First-principles data

[BLYP] In7AlN6Sb2 [Pm]: ΔE_f = -0.01 eV/atom
[AM05] CsLiCrO4 (lithium cesium chromate) [F-43m], +3% biaxial strain parallel to (111): lowest optical phonon frequency at Γ (imaginary shown as negative) = -37.38 cm^-1
[r2SCAN] BiScO3 (bismuth scandium oxide) [R3c]: cell volume per atom = 13.8 Å³ per atom [experiment: BiScO3 (C2): volume 13.73 Å³/atom (diffraction)]
[HSE06] InCr2FeO4I4, sheet (remark: not the ground state): net magnetic moment μ = 0.92 μB/atom